According to HSE, a neutral Co monovacancy in tetragonal Co1 P1 Ta4 in P4/mcc (24-atom cell, from the pure elements) (remark: doubtful: it includes the strain energy of another functional's geometry) has a defect formation enthalpy ΔH_f of 3.0 eV. According to GGA-PBEsol, WVO4 in I41md has a density of states N(E) averaged over approximately E_F ± 0.4 eV of 0.399 states/eV per atom, a Hill-averaged shear modulus G_H of 112.2 GPa, an E_VRH of 294.3 GPa, an elastic tensor component C11 of 494.7 GPa, an elastic tensor component C12 of 121.3 GPa and an elastic tensor component C13 of 184.7 GPa. At the HSE level, P substituting for As in In4N2AsSb in Pmm2 (1 in 4) (remark: doubtful: it includes the strain energy of another functional's geometry) shows an energy of substitution of -0.1 eV. In the lab, undoped Ca1 Mo1 O4 (tetragonal scheelite, I41/a) shows a band gap of 3.79 eV (powder, UV-vis diffuse reflectance). According to HSE, a Bi-on-Ca substitution (site 1 of 2) in monoclinic Ca1 Mo1 O4 in C2/m (1 in 4) has a calculated largest spacing between adjacent energy levels near the Fermi level of 3.027 eV, a calculated energy gap between occupied and unoccupied states of 1.609 eV, a total spin moment per cell of 1 μ_B and a largest local spin magnetic moment μ_spin of 0.182 μ_B. According to PET-OMat-S (machine-learned potential), a neutral Sr monovacancy in tetragonal Au3 Bi1 Sr4 in I4/mmm (32-atom cell, from the pure elements) has a defect formation enthalpy ΔH_f of 1.6 eV. According to HSE, an Au-on-Hg substitution (site 2 of 2) in trigonal Cd1 Hg1 Te2 in P3m1 (1 in 8) has a calculated largest spacing between adjacent energy levels near the Fermi level of 0.422 eV and a calculated energy gap between occupied and unoccupied states of 0.000 eV. At the HSEsol level, monoclinic In1 Nb2 in P2_1/m shows a calculated band gap of 0.0 eV. At the r²SCAN level, a neutral Zn monovacancy in hexagonal Ca1 Zn6 Zr2 in P6/mmm (27-atom cell) shows a density of states N(E) averaged over approximately E_F ± 0.4 eV of 0.625 states/eV per atom. At the r2SCAN-L level, the (11-20) surface of BaSrF2 in R-3m (8.8 Å film) (remark: doubtful: it includes the strain energy of another functional's geometry) shows a surface energy γ of 0.4 J m-2. At the r2SCAN+SOC level, Pb substituting for Bi in In3Bi3Se8 in R-3m (1 in 6) shows a density of states N(E) averaged over approximately E_F ± 0.4 eV of 0.245 states/eV per atom. At the GGA-PBEsol level, a neutral Se monovacancy (site 2 of 3) in monoclinic Cr7 Se8 in C2/m (30-atom cell) shows a density of states N(E) averaged over approximately E_F ± 0.4 eV of 0.577 states/eV per atom, a spin polarisation near the Fermi level of 5.65 %, a total spin moment per cell of 8.159 μ_B and a largest local spin magnetic moment μ_spin of 3.508 μ_B. According to GGA-PBEsol, tetragonal Ga6 Y1(101) surface in P4/nbm (9.2 Å film) has a density of states N(E) averaged over approximately E_F ± 0.2 eV of 0.425 states/eV per atom.